crystal, space group, case, method, remark, result, experiment
C3Ge3Sn4, Imm2, -, PBEsol, -, N(E) within ~0.2 eV of EF 0.251 states/eV per atom, -
As4B2Ba3, P2_12_12_1, -2% equibiaxial strain in (010), SevenNet-l3i5+D3(BJ) (machine-learned potential), -, strain energy per atom 3.058 meV/atom; average in-plane stress (σxx + σyy)/2 (tensile > 0) -0.726 GPa, -
Ga4N3P, P-43m, +2% equibiaxial strain in (111), PBEsol, -, average volume per atom 14 Å³/atom, -
O3SrTi, R3m, -, PET-OMat-S (machine-learned potential), -, average volume per atom 12 Å³/atom, O3SrTi (Pm-3m): volume 11.91 Å³/atom (diffraction)
Ga3InN4, Pm, -, PBE, -, softest optical mode frequency at q = 0 (negative if unstable) 103.0 1/cm, -
CdCuSe2, R3m, -, PET-OMat-S (machine-learned potential), -, softest optical mode frequency at q = 0 (negative if unstable) 41.06 1/cm, -
HfMg2Si2Zr, P-3m1, -, PBE, -, lattice parameter along the a axis 4.483 Å; unit-cell parameter c 6.215 Å; theoretical density 5.750 g/cm^3; mean NN distance 2.727 Å, -
Al2Cu, C2/m, -1% equibiaxial strain in (001), r²SCAN, -, average volume per atom 14 Å³/atom, unstrained Al2Cu (I4/mcm): volume 14.96 Å³/atom (diffraction)
w-BN, P6_3mc, -, SevenNet-0 (machine-learned potential), -, average volume per atom 6 Å³/atom, BN (F-43m): volume 5.91 Å³/atom (diffraction)
ClPZn2, P3m1, -, PBEsol+D3(BJ), -, elastic stiffness constant C44 13.67 GPa; polycrystalline Poisson's ratio ν (Hill average) 0.357, -
γ-N4Si3, -, -, PBEsol, -, average volume per atom 8 Å³/atom, N4Si3 (P63/m): volume 10.42 Å³/atom (diffraction)
Al4FeHgSe8, F-43m, +1.5% equibiaxial strain in (001), PBEsol, -, magnetic moment 0.3 μ_B/atom, -
Al4AsP3, Amm2, +2% equibiaxial strain in (001), HSE06@PBE, -, calculated Eg 2.0 eV, -
O6Sn2SrZn, P4/mmm, -, SevenNet-0 (machine-learned potential), -, average volume per atom 13 Å³/atom, -
NiAs-type NbS, P63/mmc, +3% biaxial strain in the (0001) plane, LDA, without LO-TO splitting, highest phonon wavenumber at q = 0 (without LO–TO splitting) 391 1/cm, -
zinc blende CGe, -, -1.5% equibiaxial strain in (110), WC, -, calculated Eg 1.4 eV, -